{"compound": "B2 ZrOs", "observed": "volume = 17.37 Å³/atom (diffraction)", "method": "r2SCAN", "atomic volume [Å³ per atom]": 17.5}